| formula | symmetry | method | volume per atom [Å³ per atom] | observed |
|---|---|---|---|---|
| K2 Na3 O4 Tl1 | No. 58 | DFT (r2SCAN) | 16.9 | - |
| Au3 Sr1 Zn2 | No. 191 | DFT (r2SCAN) | 20.1 | - |
| At1 Bi1 Ni1 O6 | No. 163 | r2SCAN+U | 13.5 | - |
| Ni1 O2 Te1 | No. 1 | r2SCAN+U | 16.6 | - |
| HgZn2In2I6 | P-1 | r2SCAN+rVV10 | 36.8 | - |
| Ge2 In1 Pr2 | No. 127 | DFT (r2SCAN) | 25.4 | volume 24.66 Å³/atom (diffraction) |
| C18H17ClFNOS | No. 4 | r2SCAN+rVV10 | 10.0 | - |
| Ag3 Ca1 F12 | No. 167 | DFT (r2SCAN) | 16.6 | - |
| At1 Ca1 Cl1 | No. 12 | r2SCAN+rVV10 | 35.5 | - |
| NaTlMgBr4 | P21/m | r2SCAN+rVV10 | 31.0 | - |
| SrIrSn | C2/m | DFT (r2SCAN) | 26.4 | - |
| Ag1 Au1 Ti1 Zn1 | No. 216 | DFT (r2SCAN) | 16.1 | - |
| ZrMn2C2 | P-3m1 | DFT (r2SCAN) | 10.9 | - |
| Br1 I2 K7 O2 | No. 139 | r2SCAN+rVV10 | 30.9 | - |
| Cr2 Ho1 Na1 O8 | No. 119 | DFT (r2SCAN) | 13.0 | - |
| LaIrAuSn2 | P21/m | DFT (r2SCAN) | 23.1 | - |
| Ac1 F8 Hg1 K2 | No. 2 | DFT (r2SCAN) | 17.3 | - |
| Mn1 O4 Sn1 Zn1 | No. 74 | r2SCAN+U | 12.1 | - |
| xenotime-type ErAsO4 | - | DFT (r2SCAN) | 12.8 | - |
| Ag2TaF8 | C2/m | r2SCAN+rVV10 | 14.3 | - |
| Ag1 Au1 Si2 Y1 | No. 119 | DFT (r2SCAN) | 18.3 | - |
| Cu1 Mg1 Ni14 | No. 38 | DFT (r2SCAN) | 10.9 | - |
| CsTaS3 | Pnma | r2SCAN+rVV10 | 28.8 | - |
| Ag2 Cl6 Sb1 Tl1 | No. 148 | r2SCAN+rVV10 | 27.9 | - |
| Ga31 Mo6 | No. 2 | DFT (r2SCAN) | 17.3 | - |
| In5 Te6 | No. 12 | r2SCAN+rVV10 | 30.4 | - |
| Al2 Ni1 Si1 | No. 164 | DFT (r2SCAN) | 15.1 | - |
| Cu1 In2 Se4 | No. 82 | r2SCAN+rVV10 | 25.7 | - |
| Ba5 Pt2 | No. 15 | DFT (r2SCAN) | 41.2 | - |
| Au2 Ba1 Sn1 Zn1 | No. 119 | DFT (r2SCAN) | 24.7 | - |
| In2 La1 Pt1 | No. 63 | DFT (r2SCAN) | 24.9 | - |
| F17 Mn12 O7 | No. 1 | r2SCAN+U | 11.7 | - |